compound  space group  case  theory  remark  result  experiment
MoW₅  P4/mmm  at the lattice parameters of Nb₅Mo  HSE06 hybrid DFT  -  density of states within about 0.2 eV of the Fermi level 0.391 states/eV per atom  -
Sr₃V₂O₈ (strontium orthovanadate)  R3̄m  -  HLE17  -  computed smallest direct gap 3.805 eV  band gap = 3.75 eV (powder, UV-vis diffuse reflectance)
Co₂NbB₂  I4/mmm  -  WC  -  formation energy -0.60 eV/atom  -
In₄SrBaS₄Se₄  C222  under 4 GPa pressure  HSE06 hybrid DFT  -  computed smallest direct gap 3.121 eV  -
GaBiTe2  R-3m  -  r2SCAN meta-GGA  doubtful  hole mass (harmonic mean over directions) 0.053 m_e  -
ordered Mg₀.₈₇₅Hg₀.₁₂₅O  Pmmm  -  DFT (PBEsol)  -  formation energy -2.43 eV/atom  -
MgBaTe₂  R3m  -  PBEsol+D3(BJ)  -  computed band gap 1.43 eV  -
Fe₂CaSi₂  I4/mmm  +2% axial strain along [100] at fixed cross-section  r2SCAN meta-GGA  -  computed band gap 0.00 eV  -
anticotunnite dimagnesium germanide  -  -  r2SCAN meta-GGA  -  transverse speed of sound in a polycrystal 2.946 km/s; elastic Debye temperature 361.2 K  Mg2Ge (Fm-3m): Debye temperature = 363 K (300 K)
Co₂LaSi₂  Fmmm  -  MS-PBEl  -  computed band gap 0.00 eV  -
WRuPtNi  I-4m2  -  PET-OMat-S (machine-learned potential)  -  shear modulus (Hill average) 125.5 GPa; Young's modulus (Hill average) 326.7 GPa; elastic constant C11 375.8 GPa; elastic constant C12 216.2 GPa; elastic constant C13 217.2 GPa; elastic constant C33 425.4 GPa  -
AlZn₂Ti  P4/mmm  -  r2SCAN meta-GGA  -  density of states within about 0.2 eV of the Fermi level 0.359 states/eV per atom; mean Fermi velocity 5.485 10⁵ m/s  -
PtSn₂Se₆  P3̄m1  -  rVV10  -  volume 25.1 Å³/atom  -
LaCu2Zn2  I4/mmm  +3% biaxial strain in the (110) plane  r2SCAN+D3(BJ)  -  volume 17.9 Å³/atom  -
TaHf₃As  Pm3̄m  -  HSE06 hybrid DFT  -  lowest optical phonon at the zone centre (negative if imaginary) -68.97 cm⁻¹  -
β-tellurium(VI) oxide  -  -  r2SCAN meta-GGA  -  density 6.349 g/cm³  density = 5.08 g/cm³ (288 to 298 K)